compound, space group, system, experiment, theory, remark, bulk modulus [GPa]
InAlAsP, Pmn21, -, -, PET-OMat-S (machine-learned potential), -, 63
Cd2Zn3S3Se2, R3m, -, -, Stillinger-Weber (force field), -, 74
copper, Fm-3m, -, bulk modulus 139 GPa (99.90% pure), PBEsol, -, 165
Sn2Ge5Si5, P3m1, -, -, PET-OMat-S (machine-learned potential), -, 61
low cristobalite (silica), -, -, bulk modulus 16.4 GPa (Hill average of Brillouin-scattering elastic constants), PBEsol, -, 14
SiGe, P63/mmc, -, -, LDA, -, 84
MgCoTe2, P-4m2, -, -, MACE-MPA-0 (machine-learned potential), not the ground state, 38
Al2SeS, P-6m2, -, -, PET-OMat-S+D3(BJ) (machine-learned potential), -, 32
ScBi2AlO6, P-6m2, -, -, MACE-MPA-0+D3(BJ) (machine-learned potential), -, 139
ScYAlN3, P3m1, -, -, MACE-MPA-0 (machine-learned potential), -, 181
Mg6ZnSe7, R-3m, -, -, MACE-MPA-0 (machine-learned potential), -, 63
AlB2-type HfB2, P6/mmm, -, "bulk modulus 282 GPa (powder, radial X-ray diffraction under pressure)", r2SCAN, -, 262
Ta2NbC3, P3, -, -, SevenNet-l3i5 (machine-learned potential), -, 248
PdAg5Sn2, Pmm2, -, -, PET-OMat-S (machine-learned potential), -, 80
trichromium silicide, Fm-3m, -, -, PBEsol, -, 233
MgPb, R-3m, on the lattice of InPb, -, PBE, -, 23
LaSnPd2, P4/mmm, -, -, r2SCAN, -, 92
Ta2Cu, P4/mmm, -, -, SevenNet-l3i5 (machine-learned potential), doubtful: it relaxed to a cell whose proportions differ from the given one's by over 8%, 182
ReMoO6, P6/mmm, -, -, PET-OMat-S (machine-learned potential), -, 166
LaAl3O6, R3, on the lattice of InAl3O6, -, MACE-MPA-0 (machine-learned potential), -, 238
zincblende gallium arsenide, -, -, bulk modulus 74.8 GPa, PBE, -, 61
cubic boron arsenide, -, -, bulk modulus 148 GPa (zinc blende), PBE, -, 132
bcc molybdenum, -, -, bulk modulus 260.7 GPa (ultrasonic interferometry), EAM (force field), -, 261
TiSiO4, P2, -, -, rigid-ion Morse (force field), -, 18
LiPd, R-3m, -, -, WC, -, 91
ScYN2, C2/m, -, -, PET-OMat-S (machine-learned potential), -, 168
Sn5Ge4C, R3m, -, -, SevenNet-l3i5 (machine-learned potential), -, 60
WC-type tungsten mononitride, -, -, "bulk modulus 342 GPa (powder, hydrostatic volume compression)", PBE, -, 376
WMo3S8, P-6m2, -, -, rev-vdW-DF2, -, 58
ZnLa2O4, I4/mmm, -, -, MACE-MPA-0+D3(BJ) (machine-learned potential), -, 145
niobium, Im-3m, -, bulk modulus 168 GPa (adiabatic), GFN1-xTB (tight binding), -, 101
Mn2PtPd, Pmmm, -, -, MACE-MPA-0 (machine-learned potential), not the ground state, 168